When Mo2Ga3 in P4/m, tetragonal is calculated with DFT-PBEsol, the atomic volume is 14.9 Å3/atom.
We ran DFT-PBE on Fe3TlTe3 in P63/m, hexagonal (uniaxially strained by +1.6% along [0001]) and found that its atomic volume is 23.7 Å3/atom. When unstrained Fe3TlTe3 (P63/m) is measured, the volume is 22.84 Å³/atom (diffraction).
We ran PET-OMat-S (machine-learned potential) on Sc6HgAlC2 in P4/mmm, tetragonal (biaxial ε∥ = -1.5%, (001) plane) and found that its atomic volume is 18.1 Å3/atom.
We ran PET-OMAD-S (machine-learned potential) on ordered PdSe0.5Te0.5 in P-6m2, hexagonal (biaxial ε∥ = +2%, (11-20) plane) and found that its atomic volume is 19.7 Å3/atom.
We ran PET-OMat-S (machine-learned potential) on HfSnW2N4O4 in Cm, monoclinic and found that its atomic volume is 14.2 Å3/atom.
We ran DFT-PBE on YSc4N5 in Immm (-2% biaxial strain in the (100) plane) and found that its atomic volume is 11.8 Å3/atom.
We ran revPBE on ZrRuPtSi2 in I-4m2, tetragonal and found that its atomic volume is 15.9 Å3/atom.
We ran DFT-r2SCAN on NiWO4 in P2/c and found that its atomic volume is 10.6 Å3/atom. As measured, it has a volume of 10.65 Å³/atom (diffraction).